Computed values

DFT (r2SCAN) run on cubic Mo2 O7 Y2 (Fd3̄m, #227) finished: volume = 12.3 Å³/atom [observed: volume 12.17 Å³/atom (diffraction)]
DFT (r2SCAN) run on trigonal Fe1 Ge1 Sc1 Te1 (P3m1, #156) finished: shear modulus = 19 GPa, Young's modulus = 51 GPa
r²SCAN+U run on trigonal Mn1 O6 Os2 (P3̄1m, #162) (remark: the magnetic order is undecided) finished: magnetic moment = 0.11 μB/atom
DFT (r2SCAN) run on cubic Cu3 Ni1 Pd4 (Im3̄m, #229) finished: bulk modulus = 173 GPa